Calculated properties

tetragonal lithium scandate in P41212, No. 92, (001) face, 4.9 Å thick film by DFT (PBEsol) -> ionization energy 4.92 eV
CuPt-ordered Ga0.5Al0.5As in R3m, No. 160, (11-20) face, 16.0 Å thick film by DFT (PBEsol) -> ionization energy 5.14 eV
trigonal ordered Cd0.5Hg0.5Te in P3m1, No. 156, (11-20) face, 6.9 Å thick film by DFT (LDA) -> ionization energy 5.50 eV
chalcopyrite copper aluminum ditelluride, (110) face, 4.2 Å thick film by DFT (PBE) -> ionization energy 5.25 eV
SiGe in Pmma, (100) surface, 7.9 Å film, hydrogen-capped by DFT (PBEsol) -> ionization energy 4.57 eV
InGaS2, sheet by DFT (LDA) (remark: doubtful) -> ionization energy 6.74 eV
delta-GaSe in P63mc, sheet, 2 layers by DFT (LDA) -> ionization energy 5.65 eV [experiment: GaSe (P-6m2): ionisation energy = 5.4 eV (ultraviolet photoemission in ultrahigh vacuum)]
tetragonal germanium dioxide, (001) face, 5.8 Å thick film by HSE06@PBE -> ionization energy 9.47 eV
boron nitride, Ge at the N position in a sheet, 1 out of 16 by DFT (r2SCAN) -> ionization energy 5.38 eV
B2CSe in R3m, sheet, 1 layer by rev-vdW-DF2 (remark: doubtful) -> ionization energy 4.46 eV
rhombohedral ordered In0.5Ga0.5Se in R3m, No. 160, 2D sheet, layer count 1 by DFT (LDA) (remark: doubtful) -> ionization energy 6.26 eV
monoclinic YInTe2Cl2 in Pc, No. 7, 2D sheet, 2-layer slab by PBE+D3(BJ) (remark: doubtful) -> ionization energy 5.31 eV
AgNO2 in Imm2, sheet, 1 layer by r²SCAN+D3(BJ) -> ionization energy 6.50 eV
tetragonal YSc2N3 in I4/mmm, No. 139, (110) face, 9.3 Å thick film by DFT (PBE) -> ionization energy 3.17 eV
wurtzite InN in P63mc, (10-10) surface, 9.2 Å film by DFT (PBEsol) -> ionization energy 5.18 eV
monoclinic ordered Ge0.5Si0.5O2 in P21/c, No. 14, (001) face, 7.0 Å thick film by PBE+D3(BJ) -> ionization energy 7.20 eV
rhombohedral LiScTe2 in R3m, No. 160, (11-20) face, 9.2 Å thick film by DFT (PBE) -> ionization energy 4.75 eV
2H-aluminum phosphide, (11-20) face, 7.7 Å thick film by DFT (LDA) -> ionization energy 6.02 eV
CdI2-type hafnium disulfide, 2D sheet, 3-layer slab by HSE06@PBE -> ionization energy 6.86 eV
rhombohedral PbSiCS in R3m, No. 160, 2D sheet, layer count 1 by revPBE+D3(BJ)+SOC (remark: doubtful) -> ionization energy 4.25 eV
WSSe in P-3m1, sheet, 3 layers by HSE06@PBE (remark: doubtful) -> ionization energy 5.38 eV
trigonal ordered In0.5Ga0.5S0.5Se0.5 in P3m1, No. 156, 2D sheet, 2-layer slab by HSE06@PBE (remark: doubtful) -> ionization energy 5.95 eV
MgCdSe2 in R3m, (11-20) surface, 10.8 Å film by DFT (PBEsol) -> ionization energy 5.92 eV
beta-tin nitride, (0001) face, 8.6 Å thick film by HSEsol -> ionization energy 6.49 eV [experiment: Sn3N4 (Fd-3m): ionisation energy = 5.9 eV (film)]
tetragonal potassium bismuth sulfide in P4/mmm, No. 123, (110) face, 17.8 Å thick film by DFT (PBE) -> ionization energy 4.32 eV
monoclinic ordered GeS0.5Te0.5 in Cm, No. 8, (010) face, 4.0 Å thick film by DFT (PBEsol) -> ionization energy 4.95 eV
3C-silicon carbide, (110) face, 15.4 Å layer with hydrogen surface passivation by rSCAN -> ionization energy 5.33 eV
rhombohedral ordered Mg0.5Zn0.5Se in R3m, No. 160, (11-20) face, 4.1 Å thick film by DFT (PBEsol) -> ionization energy 6.11 eV
Pt2SSe3 in P2/m, sheet, 1 layer by rev-vdW-DF2 -> ionization energy 5.99 eV
zirconium disulfide, Se at the S position in a sheet, 1 out of 24 by hybrid DFT (HSE06) -> ionization energy 6.91 eV
Al6As4SbP in Cm, (010) surface, 12.3 Å film by DFT (PBE) -> ionization energy 5.18 eV
trigonal ZrSSe in P3m1, No. 156, 2D sheet, layer count 1 by rev-vdW-DF2 (remark: doubtful) -> ionization energy 5.96 eV